LaFeO3 in R-3c, spins parallel; DFT-PBEsol; total magnetic moment per atom: 0.6 μB/atom; vs experimental value: LaFeO3 (orthorhombic perovskite, Pnma): saturation moment per atom = 0.0088 μB (single crystal, in a saturating field, weak ferromagnetic moment of canted antiferromagnet, bulk)
Ni5B2 in Cmmm, spins ferromagnetic; DFT-r2SCAN; total magnetic moment per atom: 0.3 μB/atom
CrVMoN3 in P3m1; DFT (LDA); total magnetic moment per atom: 0.2 μB/atom
CaNiO2 in P4/mmm, at 12 GPa; r2SCAN-L; total magnetic moment per atom: 0.0 μB/atom
Na$_{2}$NiO$_{4}$Sn in P2/m, No. 10, FM configuration; MS-PBEl; total magnetic moment per atom: 0.2 μB/atom
SSe$_{7}$V$_{4}$ in P3m1, No. 156, antiferromagnetic order between adjacent (0001) planes; MS-PBEl; total magnetic moment per atom: 0.0 μB/atom
Ge$_{2}$Ni$_{2}$U in I4/mmm, No. 139, ε$_{biax}$ = +3% in the (100) plane, all other strains zero; SCAN+rVV10; total magnetic moment per atom: 0.0 μB/atom
Gd$_{2}$C (digadolinium carbide) in R$\bar{3}$m, No. 166, -3% [0001] uniaxial strain, lateral dimensions fixed; PBEsol+SOC; total magnetic moment per atom: 5.1 μB/atom; vs experimental value: unstrained Gd2C (anti-CdCl2-type layered rhombohedral, R-3m): saturation moment per atom = 5.2 μB (single crystal, 2 K, vibrating sample magnetometry)
CoIn$_{2}$Ni$_{9}$ in P4/mmm, No. 123; DFT-PBEsol; total magnetic moment per atom: 0.4 μB/atom
AlMn$_{3}$V$_{2}$ in P4/mmm, No. 123; r2SCAN+SOC (remark: doubtful); total magnetic moment per atom: 0.7 μB/atom
MnTe$_{4}$Zn$_{3}$ in R3m, No. 160, spin spiral, turn angle 120°; DFT-HSE06; total magnetic moment per atom: 0.0 μB/atom
BaF$_{6}$Mn$_{2}$ in P$\bar{3}$1m, No. 162; SCAN; total magnetic moment per atom: 1.1 μB/atom
CrMnPd$_{6}$ in P4/mmm, No. 123, constrained to the CrMnNi$_{6}$ lattice; DFT (LDA); total magnetic moment per atom: 0.7 μB/atom
FeMn2S4 in C2/m; DFT-r2SCAN (remark: doubtful: the cell isn't fully relaxed); total magnetic moment per atom: 1.5 μB/atom
Cu$_{2}$S$_{5}$Sr$_{2}$U in C2/m, No. 12, +3% [001] uniaxial strain, lateral dimensions fixed; DFT-r2SCAN; total magnetic moment per atom: 0.2 μB/atom
Ag$_{2}$CuF$_{4}$ in Cmce, No. 64, ε$_{biax}$ = +1% in the (001) plane, all other strains zero; SCAN; total magnetic moment per atom: 0.1 μB/atom
NiCrSb2 in P63/mmc; DFT-HSE06 (remark: not the ground state); total magnetic moment per atom: 1.1 μB/atom
Cl$_{6}$CoRh in R$\bar{3}$, No. 148, P = 3 GPa; DFT-PBEsol; total magnetic moment per atom: 0.0 μB/atom
Co$_{2}$Cu$_{4}$Ni in P1, No. 1, constrained to the Co$_{2}$PtCu$_{4}$ lattice; DFT-r2SCAN; total magnetic moment per atom: 0.6 μB/atom
Ba$_{2}$F$_{6}$Fe in I4/mmm, No. 139; DFT-PBEsol; total magnetic moment per atom: 0.4 μB/atom
F$_{6}$TiY in Fm$\bar{3}$m, No. 225; r2SCAN-L; total magnetic moment per atom: 0.1 μB/atom
MnSiN2 in P63/mmc; DFT (LDA) (remark: not the ground state); total magnetic moment per atom: 0.6 μB/atom
VPt3 in Pm-3m; DFT-r2SCAN (remark: doubtful); total magnetic moment per atom: 0.3 μB/atom; vs experimental value: saturation moment per atom = 0.025 μB (4.2 K, high-field magnetization to 150 kOe)
Ba2MnO3 in P-3m1; PBEsol+SOC; total magnetic moment per atom: 0.8 μB/atom